Benchmark for C4H3BrClN3 (P21/c)

Volume. Calculations give 12.9 Å³/atom with r2SCAN+rVV10. Measurements give 13.74 Å³/atom (293 K, diffraction).